| Crystal | Symmetry | System | experiment | Theory | Average volume per atom [Å3/atom] |
|---|---|---|---|---|---|
| monoclinic Sn3Nb4O16 | No. 5 | - | - | DFT-HSE06 | 12.2 |
| orthorhombic Sc2ZrIrPt2Sb3 | No. 44 | - | - | DFT-HSE06 | 21.1 |
| Sr4Ag6HgCd(AsO4)6 | P-1 | - | - | r²SCANh | 14.6 |
| Rh2In3Sb | Pn-3m | - | - | DFT-r2SCAN | 21.1 |
| orthorhombic K2AuBi | No. 63 | - | - | DFT-r2SCAN | 35.5 |
| TiV4O12 | R-3 | - | - | r²SCAN+U | 15.5 |
| CaCuI | P-3m1 | - | - | DFT-r2SCAN | 30.1 |
| Ca3SiO5 | I4/mcm | - | Ca3SiO5 (Cm): volume 13.36 Å³/atom (diffraction) | DFT-r2SCAN | 12.2 |
| rhombohedral Pb3Bi4Te6 | No. 166 | - | - | r²SCAN+rVV10 | 34.6 |
| triclinic KTl3Cr2V2Cl10F2 | No. 1 | - | - | DFT-r2SCAN | 24.3 |
| triclinic Rb3AgMg4(PO4)4·4H2O | No. 1 | - | - | DFT-r2SCAN | 11.3 |
| orthorhombic Au8Al16H | No. 44 | spin-paired calculation | - | DFT-r2SCAN | 17.6 |
| trigonal Ta4Pt3Te6S8 | No. 147 | - | - | DFT-r2SCAN | 23.6 |
| triclinic Al19VTe10S20 | No. 1 | - | - | r²SCAN+rVV10 | 25.2 |
| hexagonal RaNbO3 | No. 194 | - | - | r²SCAN+rVV10 | 14.9 |
| cubic Ti7TaC8 | No. 225 | - | - | DFT-r2SCAN | 10.3 |